Simulation summary

crystal, space group, case, observed, method, remark, result
ordered Cd0.5Zn0.5S, "P3m1, no. 156", -, -, rev-vdW-DF2, -, V/N 22.9 Å^3/atom
Ga7AlN8, Cm, "C substituting for N (site 2 of 8), 12.5% C", -, GGA-PBEsol, doubtful, total magnetic moment per cell 0.137 Bohr magnetons; largest single-site spin moment (m_max) 0.052 Bohr magnetons
K2AgBi, "Cmcm, no. 63", "neutral v_Bi, calculated in a cell of 32 atoms", -, GGA-PBE, -, mean outward displacement of first-shell atoms from the defect site -0.089 angstrom; largest host-atom relaxation distance 0.239 angstrom
(11-20)-oriented CoAg surface, "P-6m2, no. 187", 9.3 Å slab, -, GGA-PBEsol, doubtful, spin polarization ratio near the Fermi energy -70.04 %
Sn2SSe, R-3m, -, -, MACE-MPA-0 (machine-learned potential), -, V/N 26.4 Å^3/atom
zinc blende InP, -, "neutral v_In, calculated in a cell of 32 atoms", -, PBE+D4, "doubtful: the moment doesn't fit the electron count, so bands are partly filled on this k-mesh", total magnetic moment per cell 1.885 Bohr magnetons; largest single-site spin moment (m_max) 0.154 Bohr magnetons
ordered In0.5Ga0.5P0.25As0.75, "R3m, no. 160", -, -, HSE06, -, theoretical widest band gap in the vicinity of the Fermi level 0.781 eV; theoretical energy gap between occupied and unoccupied states 0.781 eV
Sn3HfO8, Pmmm, -, -, GGA-PBEsol, -, E_form -2.20 eV/atom
Mg3Zn3Te5Se, "P31m, no. 157", -, -, GGA-PBEsol, -, direction-averaged hole mass mh (harmonic mean) 0.324 m₀; modulus of rigidity (Hill average) 15.76 GPa; polycrystalline Young's modulus (Hill) 42.18 GPa; highest Gamma-point phonon wavenumber of the calculated cell 288.8 cm-1; ΔH_mix relative to MgZnTe2 (P3m1) and MgZnSe2 (P3m1) 23.09 meV/atom; Hill-averaged Poisson ratio 0.338
(010)-oriented AuCu3Sn4 surface, "C2/m, no. 12", 8.4 Å slab, -, r²SCAN, -, DOS within ~0.2 eV of EF 0.429 states/eV per atom
Ti3SnSe8, "P-3m1, no. 164", "freestanding sheet, layer count 1", -, PBE+D3(BJ), -, mean nearest-neighbour (NN) spacing 2.580 angstrom; thickness between the outermost atoms 3.147 angstrom; unit-cell parameter a 7.207 angstrom
Ga2AlAs3, "P21, no. 4", "neutral v_Ga (site 1 of 2), calculated in a cell of 24 atoms", -, WC, -, theoretical widest band gap in the vicinity of the Fermi level 0.679 eV; theoretical energy gap between occupied and unoccupied states 0.000 eV
Al6PAs5, "Pm, no. 6", -, -, HSEsol, -, theoretical band gap 1.94 eV
Cs2O, "R-3m, no. 166", -, "smallest direct gap = 2.2 eV (powder, 4.2 K, optical absorption)", GGA-PBE, -, theoretical minimum direct band gap 0.984 eV
MgV2O6, "C2/m, no. 12", -, -, GGA-PBE, -, unit-cell parameter a 10.11 angstrom; cell parameter along the b axis 3.471 angstrom; cell length c 7.093 angstrom
(10-10)-oriented Li2RhPtGa4 surface, "R-3m, no. 166", 5.0 Å slab, -, r²SCAN, -, work function Φ 3.82 eV
CoPtSi2, "Pmn21, no. 31", -, -, PW91, -, theoretical band gap 0.00 eV
WC-type NbN, -, -, NbN (phase not stated): formation enthalpy = -236.4 kJ/mol (298.15 K), LDA, doubtful: it includes the strain energy of another functional's geometry, E_form -1.56 eV/atom
(111)-oriented cuprite-type Ag2O surface, -, 10.7 Å slab, -, HSE06+D3(BJ)-ATM, -, IP 5.42 eV
Hf2MnAs2, "Cm, no. 8", -, -, GGA-PBE, doubtful: it includes the strain energy of another functional's geometry, E_form -0.68 eV/atom
(001)-oriented MnP-type NiSi surface, -, 11.2 Å slab, -, GGA-PBEsol, -, DOS within ~0.2 eV of EF 0.403 states/eV per atom
VMo3N4, P-3m1, "neutral N vacancy (next to 6 Mo), 32-atom cell, from the pure elements", -, PET-OMat-S (machine-learned potential), -, defect formation enthalpy ΔHf 1.34 eV
(110)-oriented IrO2 surface, "P42/mnm, no. 136", 6.3 Å slab, -, GGA-PBEsol, -, work function Φ 5.97 eV
ThCr2B6, "Immm, no. 71", -, -, PET-MAD-S 1.6 (machine-learned potential), -, modulus of rigidity (Hill average) 165.6 GPa; polycrystalline Young's modulus (Hill) 393.1 GPa; Hill-averaged Poisson ratio 0.187